First-principles data

Compound, Symmetry, System, Functional, Remark, Result, experiment
Li2C6H2O4·2H2O, C2/m, -, r2SCAN, -, formation energy -0.9 eV per atom, -
Fe6CoSn, R-3m, -, r2SCAN, -, density 8.39 g/cm³; cohesive energy 4.49 eV/atom; states at Fermi level 0.517 per eV per atom, -
Nd4Zn12PbSnGe4, Pm, -, r2SCAN, -, "share of the positive part of the expansion at 300 K that modes with a negative Grüneisen parameter cancel, by r2SCAN 0.00 %; mean linear thermal expansion at 300 K in the full quasi-harmonic approximation by r2SCAN 23.0 10⁻⁶/K; product of Young's modulus and the square of r2SCAN's mean linear expansion at 300 K 42.0 J/(m³ K²)", -
HfZrB4, P6/mmm, (10-12) surface plane, r2SCAN, -, surface energy 3.0 J/m², -
gadolinium hafnate, Fd-3m, -, HSE06, -, computed band gap 5.0 eV, -
MgHg3Te4, I-42m, -, r²SCAN+rVV10, -, bulk modulus 42 GPa, -
CaLu2O4, Fd-3m, temperature: 300, Boltzmann equation in the hybrid HSE06, -, "mean lattice thermal conductivity at 300 K by the Boltzmann equation in HSE06 14.85 W/(m K); lattice thermal conductivity in its worst direction at 300 K by the Boltzmann equation in HSE06 14.85 W/(m K); ratio of the best direction's lattice thermal conductivity to the worst's at 300 K by the Boltzmann equation in HSE06 1.00; mean width of the phonons, as a share of their frequency, at 300 K by the Boltzmann equation in HSE06 1.79 %; share of the lattice thermal conductivity that is tunnelling between modes at 300 K by the Boltzmann equation in HSE06 3.40 %", -
tolbachite (copper dichloride), C2/m, -, r²SCAN+rVV10, -, net magnetic moment 0.0 μB per atom, -
AgAuGaAlTe4, I-4, -, r2SCAN, -, formation energy -0.3 eV per atom, -
NaCu3S2, R-3m, -, r²SCAN+rVV10, -, volume 21 Å³ per atom, -
thallium antimony ditelluride, P21/c, -, r²SCAN+rVV10, -, volume 34 Å³ per atom, TlSbTe2 (R-3m): volume 32.93 Å³/atom (diffraction)
Ba3InP3, Cmce, -, r2SCAN, -, formation energy -1.1 eV per atom, -
SrCaTa2Nb2O12, P-3, -, r²SCANh, -, computed least direct gap 5.41 eV; computed band gap with spin-orbit coupling 5.41 eV; density 5.81 g/cm³; energy above competing phases 39 meV/atom, -
K5InSe4, P21/c, -, Boltzmann equation in r²SCAN+rVV10, -, "share of the lattice thermal conductivity that is tunnelling between modes in r2SCAN with dispersion forces at 300 K 53 %; ratio of the best direction's lattice thermal conductivity to the worst's at 300 K by the Boltzmann equation in r2SCAN 1.13; lattice thermal conductivity in its worst direction at 300 K by the Boltzmann equation in r2SCAN 0.40 W/(m K); mean width of the phonons, as a share of their frequency, in r2SCAN with dispersion forces at 300 K 6.5 %; mean lattice thermal conductivity at 300 K by the Boltzmann equation in r2SCAN 0.43 W/(m K)", -
Sc5S4Cl2, P-3m1, -, r2SCAN, -, density 3.30 g/cm³; energy above competing phases 17 meV/atom; cohesive energy 5.29 eV/atom; states at Fermi level 0.56 per eV per atom, -
PoS2, P-3m1, -, vdW-DF-cx, -, net magnetic moment 0.0 μB per atom, -
Cs4FeRuO6, Amm2, -, r²SCAN+U, -, formation energy -1.5 eV per atom, -
PdS2, P21/c, -, HSE06, -, computed band gap 1.1 eV, PdS2 (Pbca): band gap 0.7 eV
ScHfPt2SnBi, P-4m2, "gap: HSE06, wavelength: 365, period: 100, width: 30, height: 150", an index that was given by hand, with an index that was given by hand, wire-grid transmittance at 365 nm 58 %; film's refractive index n at 365 nm 4.02; film's extinction coefficient k at 365 nm 2.49, -
Hf3ZrNb2Al2, Pmmm, -, r2SCAN, -, largest atomic moment 0.45 μB; magnetisation 0.00 T; size of the spin polarisation at Fermi level 0.00 %; lead of parallel spins over the best other order -20 meV per magnetic atom, -
ScGaO3, Pna21, -, PBEsol, -, density 4.81 g/cm³; energy above competing phases 38 meV/atom, -
ScCo4In, F-43m, -, r2SCAN, -, formation energy -0.2 eV per atom, -
Hf2Au3, I4/mmm, -, r²SCAN+rVV10, -, plasma frequency along a 3.88 eV; plasma frequency along b 3.88 eV; plasma frequency along c 2.06 eV; highest plasma frequency of any direction 3.88 eV, -
Cu11Zn3GeS15, Cm, (010) surface plane, r2SCAN, -, surface energy 0.5 J/m², -